First-principles data

Within DFT-PBE, Rb4ZnO3 (space group #15) is found to have an atomic volume of 24.1 Å³ per atom.
LiBaBi (space group Pnma) was studied in DFT-PBE, where its atomic volume equals 32.7 Å³ per atom.
AgCrS2 (space group R3m) was studied in DFT-r2SCAN, where its atomic volume equals 18.3 Å³ per atom. When it is measured, the volume is 17.93 Å³/atom (4 K, diffraction).
Within r²SCAN+rVV10, K5AgP2 (space group #166) is found to have an atomic volume of 29.7 Å³ per atom.